LDA (VWN) run on CsLi2P (space group R-3m) finished: effective mass of electrons = 0.23 m_0
DFT-LDA run on CaCu2SiTe4 (space group I-42m) finished: effective mass of electrons = 0.56 m_0
WC run on Cs2ZnCl2Br2 (space group I4/mmm) finished: effective mass of electrons = 0.49 m_0
PET-OMat-S (machine-learned potential) run on Ba2Ti3MnAs4O2 (space group Fmmm) finished: elastic Debye temperature θ_D = 301.5 K
DFT (PBEsol) run on Re3Ga (space group Fm-3m) finished: enthalpy of formation = 0.23 eV atom⁻¹
DFT (PBEsol) run on FeAu3 (space group Pmmn) finished: bulk modulus B = 173 GPa
r2SCAN meta-GGA run on Ni2CuAl (space group I-4m2) finished: enthalpy of formation = -0.31 eV atom⁻¹; vs observed: Ni2CuAl (alloy, Pm-3m): formation enthalpy = -155.6 kJ/mol (high-temperature direct reaction calorimetry)
HISS run on Ag3SbS2Te2 (space group C2) finished: computed lowest direct band-gap energy E_dir = 1.253 eV
HSE12s+SOC run on Mg3Ir2RhSi3 (space group P-62m) finished: DOS within ~0.2 eV of E_F = 0.332 states/eV per atom
HISS run on Cu2CdGeS2Te2 (space group Fmm2) finished: computed lowest direct band-gap energy E_dir = 1.279 eV
LDA (VWN) run on Ga5AlP4As2 (space group P3m1), +2% uniaxial strain along [11-20] finished: computed band-gap energy = 0.35 eV
r2SCAN+SOC run on ordered Ba0.5Sr0.25Ca0.25 (space group Cmm2) finished: volume per atom = 56.8 Å³/atom
PET-OMat-S (machine-learned potential) run on NbRuRhPt (space group Pmmm) finished: bulk modulus B = 257 GPa
r2SCAN meta-GGA run on Sr3PbSe4 (space group P4/mmm) finished: minimum optical phonon frequency ω_min at the Γ point (imaginary modes negative) = 10.51 cm-1, mean high-frequency relative permittivity = 6.803, directionally averaged long-wavelength refractive index = 2.608
rMGGAC run on YCu2Al3 (space group P6/mmm) finished: DOS within ~0.2 eV of E_F = 0.219 states/eV per atom
PET-MAD-S 1.6 (machine-learned potential) run on ScZrN (space group P-6m2), +0.75% equibiaxial strain in (11-20) finished: volume per atom = 16.0 Å³/atom
SevenNet-l3i5 (machine-learned potential) run on YZn2Ga2 (space group I4/mmm) finished: volume per atom = 18.6 Å³/atom
LDA+SOC run on Fr2KYCl6 (space group Fm-3m) finished: volume per atom = 32.0 Å³/atom
MACE-MPA-0+D3(BJ) (machine-learned potential) run on Pb2Ga2O5 (space group Ima2) finished: volume per atom = 14.0 Å³/atom
DFT-LDA run on C2HgN2 (space group I-42d), P = 0.5 GPa finished: computed band-gap energy = 3.80 eV
DFT (PBEsol) run on In2Ga2N3As (space group Pmm2), using the In2Al2N3As cell parameters finished: DOS within ~0.2 eV of E_F = 0.114 states/eV per atom
rVV10 run on ordered InGaTe0.5S2.5 (space group Cm) finished: highest zone-center phonon frequency of the computed cell = 358.4 cm-1, energy of mixing ΔE_mix (reference states: InGaS3 and InGaTe3, both in space group Cmc21) = 12.44 meV/atom
HSE06 hybrid DFT run on RuPt (space group P4/mmm), +1.8% [100]/[001] shear strain finished: minimum optical phonon frequency ω_min at the Γ point (imaginary modes negative) = 161.5 cm-1
SCAN+rVV10 run on SrHfNiAs2 (space group I-4m2) finished: enthalpy of formation = -0.95 eV atom⁻¹
DFT-LDA run on ZrTi2Se6 (space group P-3m1), [1-100] axis strained uniaxially by -2.4% finished: DOS within ~0.2 eV of E_F = 0.290 states/eV per atom
HSE06 hybrid DFT run on Hf4RhAg (space group P4/mmm) finished: volume per atom = 19.8 Å³/atom
TASK run on Ba2TaSnO6 (space group P4/mmm) finished: DOS within ~0.2 eV of E_F = 0.091 states/eV per atom
DFT (PBEsol) run on FeRu3Pt4 (space group I4/mmm) (remark: not the ground state) finished: average nearest-neighbour interatomic distance = 2.683 Å, lattice parameter along the a axis = 5.366 Å, average distance from Ru to its 12 nearest neighbors = 2.705 Å
HSE06 hybrid DFT run on Rh3ZnGa2 (space group P4/mmm) finished: volume per atom = 13.4 Å³/atom
r2SCAN+SOC run on ReB2 (space group R-3m), +1.6% equibiaxial strain in (10-10) finished: DOS within ~0.2 eV of E_F = 0.286 states/eV per atom, E(ε) − E(0) = 9.582 meV/atom, average in-plane stress (tensile positive) = 10.22 GPa
DFT (PBEsol) run on Ca2CdSe2F2 (space group P-4m2) finished: static dielectric constant ε_0 = 13.5
GW (G₀W₀@HSE06) run on K2CdZrO4 (space group I-4) finished: computed lowest direct band-gap energy E_dir = 5.390 eV